Computed values

Compound; Space group; Theory; Volume [Å³ per atom]; measured
Cs2GeF2Br3Cl; Fmm2; hybrid DFT (HSE06); 33; -
AgYCaSrSe4; P2/m; PET-OMAD-S (machine-learned potential); 25; -
Ag-Al compound AgAl; Pm-3m; DFT (r2SCAN); 16; AgAl (R-3m): volume = 17.18 Å³/atom (diffraction)
InAl3Ga4As6Sb2; Cm; PET-MAD-S 1.6 (machine-learned potential); 25; -
BaSrW2O8 (barium strontium tungsten oxide); I-4; mBEEF; 16; -
CuInSbS4; Imma; hybrid DFT (HSE06); 21; -
Tl4Cs4Te4SeS; P-1; DFT-PBEsol; 41; -
Sr2NiCuP2 (strontium nickel copper phosphide); P-6m2; DFT-PBEsol; 20; -
wurtzite ZnS; P63mc; DFT (r2SCAN); 20; volume = 19.81 Å³/atom (diffraction)
SmRh2Si2 (samarium rhodium silicide); Fmmm; DFT-PBEsol; 17; -
Ta4Co7RuAl4; P-43m; DFT-PBEsol; 13; -
SrHN; Cmcm; TM; 15; -
Li3AcP2 (lithium actinium phosphide); P-3m1; PET-OMat-S (machine-learned potential); 19; -
Sc-Ni-Pt-Au compound ScNiPt3Au; R3m; hybrid DFT (HSE06); 16; -
MgAl2HfO6; R3; r²SCAN-L; 10; -
Zn8Cd2Se3S5Te2; C2; DFT (r2SCAN); 23; -